Formula, Space group, Case, Functional, Remark, Result, lab value
BGaMo2, P63/mmc, "(11-20) face, 7.7 Å slab", DFT (PBEsol), -, density of states within about 0.2 eV of the Fermi energy 0.647 states/eV per atom, -
Au3Pd4Sn2, C2/m, "(010) face, 8.3 Å slab", HISS, doubtful, density of states within about 0.2 eV of the Fermi energy 0.265 states/eV per atom, -
Mg2ScY3, -, "slab model of the (101) surface, ~14 Å slab cut parallel to {301} of the tetragonal parent structure, with Ca occupying the outermost Mg sites", DFT (PBEsol), -, density of states within about 0.2 eV of the Fermi energy 1.644 states/eV per atom, -
CoIrTa, P63/mmc, -, hybrid DFT (HSE06), -, density of states within about 0.2 eV of the Fermi energy 0.495 states/eV per atom, -
Se3YZr, P21/m, "(010) face, 5.7 Å slab", DFT (PBEsol), -, density of states within about 0.2 eV of the Fermi energy 0.606 states/eV per atom, -
AsPu, Fm-3m, "(110) face, 12.2 Å slab", r²SCAN+SOC, -, density of states within about 0.2 eV of the Fermi energy 1.160 states/eV per atom; maximum local spin moment 5.059 μ_B; max. abs. orbital moment on a single atom 1.637 μ_B, -
HfTi4MoN6, C2/m, "(100) surface, 9.1 Å film", r²SCAN+D3(BJ)-ATM, -, density of states within about 0.2 eV of the Fermi energy 0.345 states/eV per atom, -
Np2Se5, P42/nmc, "(001) surface, 10.3 Å film", rVV10, -, density of states within about 0.2 eV of the Fermi energy 1.089 states/eV per atom; spin polarization near the Fermi level 88.60 %, -
IrPtSi2Y, P4/nmm, "(100) face, 6.1 Å slab", r²SCAN+D3(BJ)-ATM, -, density of states within about 0.2 eV of the Fermi energy 0.769 states/eV per atom, -
Ag2AuSn4, C2/m, -, DFT (r2SCAN), -, density of states within about 0.2 eV of the Fermi energy 0.364 states/eV per atom, -
MoRu2, P63/mmc, -, HSEsol, -, density of states within about 0.2 eV of the Fermi energy 0.747 states/eV per atom, -
CoGe2Ti2, P4/mbm, "(100) face, 12.1 Å slab", vdW-DF-cx, -, density of states within about 0.2 eV of the Fermi energy 0.637 states/eV per atom, -
Ge2HfSc2, P4/mbm, "(100) face, 14.2 Å slab", DFT (r2SCAN), -, density of states within about 0.2 eV of the Fermi energy 1.049 states/eV per atom, -
BiInSn, -, "slab model of the (100) surface, thickness: approx. 9 Å", rev-vdW-DF2, doubtful, density of states within about 0.2 eV of the Fermi energy 0.511 states/eV per atom, -
Pt, I4/mmm, -, DFT (LDA), -, density of states within about 0.2 eV of the Fermi energy 1.129 states/eV per atom; ⟨vF⟩ 6.550 10⁵ m/s, -
Sr3Mg2Au3Sn, Amm2, "(110) surface, 8.2 Å film", vdW-DF2, -, density of states within about 0.2 eV of the Fermi energy 0.504 states/eV per atom, -
Pt2Rh, -, "slab model of the (001) surface, thickness ≈ 12 Å, Ir substituted for the outermost Pt", DFT (PBEsol), -, density of states within about 0.2 eV of the Fermi energy 1.830 states/eV per atom, -
MnN2Ni, I-42d, "(110) face, 9.0 Å slab", r²SCAN+rVV10, -, density of states within about 0.2 eV of the Fermi energy 0.632 states/eV per atom, -
C2Ce, -, "slab model of the (110) surface, thickness ≈ 10 Å, La substituted for the outermost Ce", vdW-DF2, -, density of states within about 0.2 eV of the Fermi energy 1.066 states/eV per atom, -
Y3GaSi3, Imm2, "(010) surface, 10.4 Å film", HISS, -, density of states within about 0.2 eV of the Fermi energy 0.442 states/eV per atom, -
BaCa2Mg, P4/mmm, "(110) face, 11.1 Å slab", DFT (r2SCAN), -, density of states within about 0.2 eV of the Fermi energy 1.348 states/eV per atom, -
C2Hf2Ti, C2/m, -, DFT (r2SCAN), -, density of states within about 0.2 eV of the Fermi energy 0.342 states/eV per atom, -
Cr2O8ScY, I-4m2, "(100) face, 10.4 Å slab", DFT (r2SCAN), -, density of states within about 0.2 eV of the Fermi energy 0.260 states/eV per atom; spin polarization near the Fermi level 100 %; maximum local spin moment 1.415 μ_B, -
AlB2-type B2Cr, -, -, DFT (r2SCAN), -, density of states within about 0.2 eV of the Fermi energy 0.428 states/eV per atom; ⟨vF⟩ 3.500 10⁵ m/s; spin polarization near the Fermi level 62.17 %; maximum local spin moment 2.018 μ_B, "ordered moment 0.5 μB (hexagonal C32 (AlB2-type), single crystal, for Cr, neutron scattering)"